Calculated properties

MnPdGe(10-10) in P-62m, 16.0 Å film | DFT-r2SCAN | vacuum work function: 4.45 eV
LiMgF3 in Cmcm | PBEsol+D3(BJ) | hole effective mass m_h* harmonically averaged over directions: 2.136 m₀
WGeSi in I4mm | DFT-PBEsol | a-axis lattice constant: 3.255 Å | c lattice constant: 8.005 Å
PtCoAl in I4mm | DFT-PBEsol | DOS near E_F (about ±0.2 eV): 1.111 states/eV per atom | average v_F: 2.634 10⁵ m/s | spin polarization ratio near the Fermi energy: -55.27 % | highest spin moment of any atom: 0.809 μ_B
Hf4C3N in Pm-3m, neutral N-on-C antisite, 32-atom cell, from the pure elements | DFT-PBEsol | ΔE_f: -2.08 eV
ordered W0.5Mo0.5(001) in Imma, 17.8 Å film | DFT-r2SCAN | DOS near E_F (about ±0.2 eV): 0.569 states/eV per atom
Ti3Pt2NiGe3 in I-4m2 | DFT-PBE (remark: doubtful) | conduction-band effective mass: 2.99 m₀
α-ThSiO4(110), 5.0 Å film | DFT-HSE06 | calculated band gap E_g: 5.35 eV
MnNbP2 in P-3m1 | DFT-PBEsol | a-axis lattice constant: 3.263 Å | c lattice constant: 6.020 Å | mass density: 6.277 g cm⁻³ | average nearest-neighbor distance: 2.361 Å | shortest nearest-neighbor distance: 2.307 Å
CdSnO3(001) in C2/m, 7.0 Å film | DFT-PBE | calculated E_g (direct): 1.455 eV; vs measured: bulk CdSnO3 (Pnma): optical gap = 3.0 eV (at an unstated temperature)
CsK3F4 in Pm-3m | DFT-PBEsol | static k value: 12.2
zinc-blende ZnSe in F-43m, Ga substituting for Zn, 1 in 16 | DFT (LDA) | highest spin moment of any atom: 0.279 μ_B